First-principles data

At the DFT (PBEsol) level, Y4RuNi3 (No. 123) shows an average volume per atom of 18.6 Å³ per atom.
According to DFT-LDA, Cr2FeGaN (No. 123) (ε_biax = +2.4% in the (001) plane) has a strain-induced change in total energy of 20.72 meV/atom and an average in-plane stress (σxx + σyy)/2 (tensile > 0) of 12.64 GPa.
At the HSEsol+SOC level, Ti2Mo5 (C2/m) shows a DOS within ~0.2 eV of EF of 0.629 states/eV per atom.
According to DFT (PBEsol), Au2Cu3 (C2/m) has a DOS within ~0.2 eV of EF of 0.294 states/eV per atom and a ΔE relative to R-3m of -75.95 meV/atom.
At the DD-RSH-CAM level, Ca2ZnSeO6 (No. 146) (with the lattice vectors of Ca2ZnWO6) shows a theoretical lowest direct bandgap of 3.800 eV.
At the r2SCAN meta-GGA level, CaSnCl6 (No. 149) shows a bulk modulus of 27 GPa.
According to r2SCAN meta-GGA, InGaTe3 (P61) has an orientationally averaged effective hole mass (harmonic average) of 0.695 m₀.
At the SG4 level, KLi2IrH6 (No. 164) shows a GH of 10.12 GPa, an isotropic Young's modulus in the Voigt–Reuss–Hill (VRH) scheme of 26.30 GPa, an elastic stiffness constant C11 of 53.47 GPa, an elastic stiffness constant C12 of 9.92 GPa and an elastic stiffness constant C13 of -1.22 GPa.
According to BEEF-vdW, Ta4IrRhCo2 (No. 38) has a DOS within ~0.2 eV of EF of 0.943 states/eV per atom.
According to HSE06 hybrid DFT, Li6H2ClF3 (No. 8) has a bulk modulus of 31 GPa.
At the HSE06 hybrid DFT level, Rb3NbSe2Te2 (No. 42) shows a theoretical energy band gap of 2.17 eV.
According to DFT (PBEsol), Ni2AgCu2In (No. 156) has an average volume per atom of 13.3 Å³ per atom.
At the r2SCAN meta-GGA level, ErNiSb (F-43m) (on the lattice of ErNiBi) shows a Debye temperature from elastic constants of 285.2 K.
At the r2SCAN meta-GGA level, HfTaMo2O8 (C2/m) shows a ⟨d⟩ from the Mo site to its 6 NNs of 2.068 Å.
According to evGW0@PBEsol, Bi2Si3O9 (No. 176) (P = 4 GPa) has a theoretical lowest direct bandgap of 5.559 eV.
At the DFT (PBEsol) level, MnFeCoNi (No. 160) (ε_biax = +1.5% in the (0001) plane) shows a lattice strain Δd/d0 of the (0001) planes of -0.664 %.
According to HSE06+D3, C12H4F4Cl2Se2 (No. 2) (ε_[010] = -1.5%, uniaxial) has a theoretical energy band gap of 2.57 eV.
According to r2SCAN meta-GGA, YAu3O6 (No. 12) has a shear sound speed (polycrystalline) of 1.925 km s⁻¹ and a Debye temperature from elastic constants of 266.9 K.
According to HSE06 hybrid DFT, Ag2VPO6 (No. 12) (ε_biax = +2% in the (100) plane) has an average volume per atom of 13.0 Å³ per atom. In the lab, unstrained Ag2VPO6 (C2/m) shows a volume of 12.33 Å³/atom (diffraction).
According to r2SCAN meta-GGA, Sb2STe2 (No. 44) (with the lattice vectors of In2STe2) has a DOS within ~0.2 eV of EF of 0.310 states/eV per atom.
According to GW (G0W0 from r2SCAN), C7H8N4S (P21) has a theoretical energy band gap of 4.92 eV.
According to DFT (PBEsol), ZnS (P3m1) has an orientationally averaged effective hole mass (harmonic average) of 0.392 m₀. When ZnS (phase not stated) is measured, the hole mass is 0.58 m_e.
According to r2SCAN meta-GGA, RhPdBi (P4/nmm) has a calculated density of 12.31 g/cm3, an average distance from each atom to its closest neighbor of 2.733 Å, a unit-cell edge length a of 4.143 Å, a c-axis lattice parameter of 6.575 Å and a ⟨d⟩ from the Bi site to its 5 NNs of 2.729 Å.
At the optPBE-vdW level, Pt2BiSbAs2 (P21) shows a formation enthalpy of -0.36 eV atom⁻¹.
At the MACE-MPA-0 (machine-learned potential) level, InAl3P2Sb2 (No. 35) (remark: without LO-TO splitting) shows a highest optical phonon frequency at Γ of 356 cm-1.
At the HSE06 hybrid DFT level, Au2InBi (No. 123) (under uniaxial strain of -2.25% in the [100] direction, other dimensions fixed) shows a theoretical energy band gap of 0.00 eV.
At the r2SCAN+rVV10 level, TiMnTe4 (No. 164) (ε_biax = -1.5% in the (0001) plane) (remark: doubtful) shows an average volume per atom of 27.0 Å³ per atom.
At the DFT (PBEsol) level, Cu3Au-type Pt3Sn shows an average volume per atom of 16.1 Å³ per atom. As measured, Pt3Sn (Pm-3m) has a volume of 16.00 Å³/atom (diffraction).
At the r2SCAN meta-GGA level, NiO (Fm-3m) (spins ferromagnetic) shows a maximum spin magnetic moment on a single atom of 1.688 Bohr magnetons. Measurements on NiO (Fm-3m) find an ordered moment of 2.2 μB (for Ni, 300 K, magnetic X-ray scattering).
According to HSE06 hybrid DFT, ZnPbTi4N2 (P-6m2) (+0.8% biaxial strain in the (0001) plane) has an average volume per atom of 14.1 Å³ per atom.
At the r2SCAN meta-GGA level, IrPbTe4 (No. 10) shows a theoretical energy band gap of 0.00 eV.
According to r2SCAN meta-GGA, Sc2InSe (R-3m) (+3% uniaxial strain along [11-20]) has an average volume per atom of 22.7 Å³ per atom.